Compound	Symmetry	System	experiment	Method	Cell volume per atom [Å^3/atom]
Zr3Ru2Ir	P4/mmm	-	-	SevenNet-0 (machine-learned potential)	17.9
CuBaSb	P63/mmc	-	-	PBEsol+D3(BJ)	27.0
TiNbMoRu4Ag	P4/mmm	1 + 1 superlattice	-	PET-MAD-S 1.6 (machine-learned potential)	15.0
AlSb	P63/mmc	-	AlSb (F-43m): volume = 28.86 Å³/atom (diffraction)	sX-LDA	22.2
AlAuPt	Cmmm	1/1 superlattice	-	hybrid DFT (HSE06)	15.5
Zr2LaSi	Cmcm	-	-	DFT (PBEsol)	23.5
RhCo4	I4/m	-	-	DFT (PBEsol)	11.2
TaTiW2	P4/mmm	1 + 1 superlattice	-	TM	16.3
Ti2Ta2Ru2Co3Ni3	R3m	1 + 1 superlattice	-	hybrid DFT (HSE06)	13.0
NiCoZrHf	Amm2	-	-	DFT (r2SCAN)	16.0
AuAg	Pmma	1/1 superlattice	-	DFT (r2SCAN)	17.4
Ru3Nb	P63/mmc	-	-	MACE-MPA-0 (machine-learned potential)	15.0
BaSrNi2S6	P-6m2	1 + 1 superlattice	-	r²SCAN+rVV10	20.6
Ga2AlBP3Sb	P3m1	1 + 1 superlattice	-	DFT (r2SCAN)	20.0
Li4AgAuSb2	P-4m2	2 + 2 superlattice	-	DFT (r2SCAN)	17.8
HgZnCdMgSe4	Pmm2	1/1 superlattice	-	DFT (PBEsol)	26.4
Cu3KRb2AsP	R3m	-	-	DFT (r2SCAN)	26.0
HgGeBiSb	I212121	1 + 1 superlattice	-	DFT (r2SCAN)	33.2
PbSnZr6	P-6m2	1/1 superlattice	-	PET-OMat-S (machine-learned potential)	22.6
Au2KCsCl8	C2	1/1 superlattice	-	hybrid DFT (HSE06)	32.3
BaCaO4	Cmme	2 + 2 superlattice	-	DFT (PBEsol)	14.2
zinc blende Si0.5Sn0.5	-	-	-	DFT (r2SCAN)	27.2
In3AgAs2Se2	P-4m2	-	-	SOGGA	27.5
Fe2PtPdSi2	P4mm	-	-	PET-OMat-S (machine-learned potential)	13.2
GeS2	I-42d	-	volume = 22.88 Å³/atom (diffraction)	DFT (r2SCAN)	24.1
CoFeLa4Ba2	R3m	2/2 superlattice	-	MACE-MPA-0 (machine-learned potential)	36.9
AlNb	P4/mmm	-	-	BEEF-vdW	16.9
GaAlIn2Ti2Hf2	Pmm2	1/1 superlattice	-	DFT (PBEsol)	18.2
AuLaO2	P2/c	-	-	SevenNet-0+D3(BJ) (machine-learned potential)	17.9
FeAlLa2O6	R-3m	2/2 superlattice	-	MACE-MPA-0 (machine-learned potential)	11.7
B2 MnNi	Pm-3m	-	volume = 13.23 Å³/atom (diffraction)	HISS	13.0
AgLaO2	P2/c	-	-	SG4	17.8